Formula, Symmetry, Case, Functional, Result, experiment
Mg5Ga6O14, C2/m, -, r2SCAN meta-GGA, volume 10.1 Å³ per atom, -
NiGa, P6/mmm, -, r2SCAN meta-GGA, formation energy per atom -0.40 eV atom⁻¹, "NiGa (B2, Pm-3m): formation enthalpy = -91 kJ/mol"
SrFe4O7, P312, -, "harmonic phonons (r²SCAN, with PBEsol+U's Born charges)", "min. optical phonon freq. at Γ (DFT-r2SCAN, neg. if imag.) 60 cm^-1; frequency of the top phonon branch at Γ at the r2SCAN level, ignoring LO-TO splitting 813 cm^-1; r2SCAN frequency of the softest cell-doubling mode (imaginary shown as negative) -32 cm^-1; frequency of the leading phonon instability in r²SCAN (negative, 0 if no mode is unstable) -32 cm^-1; upper limit of the r2SCAN phonon spectrum 847 cm^-1", -
Ba3CaTe2S3, P63/m, (21-30) surface, r²SCAN+rVV10, surface energy per unit area 0.48 J/m^2, -
Li2PbSnBi6, R3m, -, r²SCAN+rVV10, magnetic moment 0.00 μB/atom, -
TiPdPb, Pnma, -, DFT (PBEsol), magnetic moment 0.00 μB/atom, -
Hg4Sb2ONF12, F-43m, -, r²SCAN+rVV10, incompressibility 69 GPa, -
NbO2, I4/mmm, -, r²SCAN+rVV10, formation energy per atom -2.70 eV atom⁻¹, NbO2 (I41/a): formation enthalpy = -796.2 kJ/mol (298 K)
Ge2As2Se, Cmc2_1, "temperature: 600, bands: hse06, carriers: electrons, doping: 19", strained cells' stresses (r²SCAN+rVV10), longitudinal modulus M passed to AMSET 73 GPa, -
Ba2WO5, Pnma, temperature: 300, "Boltzmann equation in PET-MAD, on a structure that the potential relaxed and DFT didn't", "mean lattice thermal conductivity κL at room temperature (BTE, machine learning potential) 1.70 W/m·K; largest eigenvalue of the κl tensor at room temperature (MLIP + BTE) 2.36 W/m·K; lattice contribution to the thermal conductivity at room temperature, minimized over direction (Boltzmann equation, ML interatomic potential) 1.25 W/m·K; κL anisotropy (max/min) at room temperature from the phonon BTE with an ML potential 1.89; average isotopically pure lattice thermal conductivity at room temperature (BTE, machine-learning potential) 1.70 W/m·K; wave-like tunneling fraction of κL at room temperature from the Boltzmann transport equation with a machine learning potential 25.24 %", -
ordered Cd0.75Zn0.25Ge0.5Si0.5As2, P-4, -, r²SCAN+rVV10, formation energy per atom -0.17 eV atom⁻¹, -
MgPtSn, P63mc, -, r2SCAN meta-GGA, calculated E_gap 0.00 eV, -
Tc2OsC, P-6m2, -, r2SCAN meta-GGA, calculated E_gap 0.00 eV, -
MgWO4, C2/m, "gap: own, wavelength: 589, thickness: 500", "r²SCAN with independent particles and r²SCANh's gap, at long wavelengths", independent-particle refractive index in the long-wavelength limit 2.02; long-wavelength birefringence in the independent-particle approximation 0.071, "MgWO4 (P2/c): refractive index = 2.016 (at 1064 nm, middle principal value, prisms)"
ScSbO4, Pnc2, -, r2SCAN meta-GGA, "largest eigenvalue of κ_lat (r2SCAN, phonon BTE, T = 300 K) 19.70 W/m·K; r2SCAN lattice thermal conductivity to linear CTE ratio κL/α at room temperature 4.35 MW/m", -
Sc3BN, R-3m, -, r2SCAN meta-GGA, maximum on-site magnetic moment 0.07 Bohr magnetons; μ_0M_s 0.00 T; magnitude of the spin polarization at the Fermi level 1 %, -
MgBe4S5, I-4, -, r²SCAN+rVV10, magnetic moment 0.00 μB/atom, -
LiC5, Cmmm, -, r2SCAN meta-GGA, modulus of rigidity (G) 123 GPa; modulus of elasticity 295 GPa, -
ordered ZnZr0.75Ti0.25N2, P3m1, -, r2SCAN meta-GGA, formation energy per atom -1.09 eV atom⁻¹, -
W2N, P6_3/mmc, -, r2SCAN meta-GGA, magnetic moment 0.00 μB/atom, -
CaMgPdSn, F-43m, -, HSE06 hybrid DFT, calculated E_gap 0.00 eV, -
CuMn2P2N5, Cmc21, -, r²SCAN+U, spin-phonon shift Δωs-ph at q = 0 19 cm^-1; lowest Γ-point optical phonon frequency across both magnetic orders 83 cm^-1, -
half-Heusler ZrNiSn, F-43m, -, r²SCAN+rVV10, formation energy per atom -0.77 eV atom⁻¹, -
(PH4)Cl·3HF, P1, wavelength: 1064, "crystal optics for second-harmonic generation (r²SCAN+rVV10's bands, shifted to HSE06's gap)", "Poynting-vector walk-off ρ (optimal PM direction, λ = 1064 nm) 1.0 °; birefringence at 1064 nm 0.048; shortest phase-matching SHG output wavelength 275 nm", -
Ca3SiO4I2, P-1, -, r²SCAN+rVV10, modulus of rigidity (G) 13 GPa; modulus of elasticity 34 GPa, -
Ba3MgTe2S3, P2_1, -, perturbation theory (r²SCAN), optical dielectric constant (AMSET input) 5.7, -
orthorhombic GeS, Pnma, -, r²SCAN+rVV10, incompressibility 38 GPa, bulk modulus = 40.7 GPa (alpha-SnS type)
Nb9V, R-3m, -, r2SCAN meta-GGA, formation energy per atom 0.01 eV atom⁻¹, -
ordered Sb2Te1.5Se1.5, R3m, -, HSE06+D3, calculated E_gap 0.22 eV, Sb2Te1.5Se1.5 (alloy): optical gap = 0.09 eV (optical properties)
CaZn2N2, P-3m1, -, r2SCAN meta-GGA, magnetic moment 0.00 μB/atom, -
PbSnGe2Te4, R3m, -, r2SCAN meta-GGA, electronic part of the relative permittivity (εel) 34.81, -
ReGa2Ge, P4_2/mnm, -, HSE06 hybrid DFT, calculated minimum vertical gap between the valence and conduction bands 0.77 eV, -